1. tetragonal MoTiC(1 0 0) (I4̄m2, No. 119), 6.3 Å film: LDA work function 4.28 eV
2. rhombohedral NiCoSi₄(112̄0) (R3̄m, No. 166), 5.7 Å film: PBE work function 4.88 eV
3. W₂Ta, film with its surfaces parallel to the (001) planes, about 14 Å thick ({110} on the underlying cubic axes), with Nb for the outermost W: rev-vdW-DF2 work function 4.88 eV
4. monoclinic InSc₂Y₂N₅(1 0 0) (C2/m, No. 12), 14.3 Å film: r²SCAN work function 3.33 eV
5. tetragonal Sn₂Au(0 0 1) (I4/mmm, No. 139), 6.5 Å film: LDA work function 4.67 eV
6. α-TiO(1 0 0), 14.1 Å film: PBEsol work function 2.71 eV [experiment: TiO (phase not stated): work function 4.7 eV (photoemission spectroscopy)]
7. In2PAs, (11-20) film, about 10 Å thick ({110} on the underlying cubic axes), with Ga for the outermost In: PBEsol work function 4.85 eV
8. monoclinic CuNiSe₂S₂(1 1 0) (P2/m, No. 10), 11.6 Å film: PBEsol work function 5.02 eV
9. tetragonal Ni₂LaGe₂(1 0 0) (I4/mmm, No. 139), 8.3 Å film: LDA work function 4.17 eV
10. L12 Tl₃La(1 1 1) (Pm3̄m, No. 221), 11.1 Å film: PBE work function 3.45 eV
11. ZrTiN (Cmmm), (010) surface, 15.4 Å film: LDA work function 2.88 eV
12. CdAl₂, film with its surfaces parallel to the (100) planes, about 9 Å thick ({110} on the underlying cubic axes): PBE work function 3.91 eV
13. Ni3Ga2Sn2 (C2/m), (001) surface, 4.9 Å film: PBE work function 4.30 eV
14. half-Heusler PtTiGe(1 1 0), 6.3 Å film: HSE06 work function 4.32 eV
15. tetragonal ZnNi(1 1 0), 9.4 Å film: PBEsol work function 4.61 eV
16. PtTe2 (P-3m1), (11-20) surface, 4.1 Å film: PBE work function 3.78 eV [experiment: PtTe2 (1T, P-3m1): work function 4.65 eV (single crystal, (001) face, ultraviolet photoelectron spectroscopy)]